Computed values

When In2BAs2Sb (space group Imm2, #44) is calculated with DFT (LDA), the V/N is 24.0 Å³/atom.
We ran PET-OMat-S+D3(BJ) (machine-learned potential) on SeO2 (space group Pmc21) and found that its V/N is 14.6 Å³/atom. In the lab, SeO2 (P42/mbc) shows a volume of 14.75 Å³/atom (286 K, diffraction).
When PtPdSi4 (space group P4/mmm, #123) (at 15 GPa) is calculated with HISS, the V/N is 14.5 Å³/atom.
We ran WC on AlGaS3 (space group Cc) and found that its V/N is 21.3 Å³/atom.
We ran PET-OMat-S (machine-learned potential) on CsRb2NbSe3Te (space group Cm, #8) (uniaxial [010] strain of +2%) and found that its V/N is 42.0 Å³/atom.
When HfPtSi (space group F-43m, #216) (at 2.5 GPa) is calculated with PET-MAD-S 1.6+D3(BJ) (machine-learned potential), the V/N is 18.1 Å³/atom. Experimentally, HfPtSi (Pnma) at ambient pressure has a volume of 15.91 Å³/atom (diffraction).
When ScY2AlN4 (space group P2/m) is calculated with DFT-r2SCAN, the V/N is 12.3 Å³/atom.
We ran DFT (LDA) on V2Pb (space group I4/mmm, #139) and found that its V/N is 15.8 Å³/atom.
We ran r2SCAN+D4 on NICl (space group P-1) and found that its V/N is 32.1 Å³/atom.
When Hg4CdSe2Te3 (space group Imm2) (+1% biaxial strain in the (010) plane) is calculated with DFT-HSE06, the V/N is 33.2 Å³/atom.
When W2Nb (space group Cmcm, #63) (biaxially strained by -1.2% in the (100) plane) is calculated with DFT (LDA), the V/N is 15.8 Å³/atom.
When Pb2Ge2STe3 (space group R3m) is calculated with DFT-PBEsol, the V/N is 27.8 Å³/atom.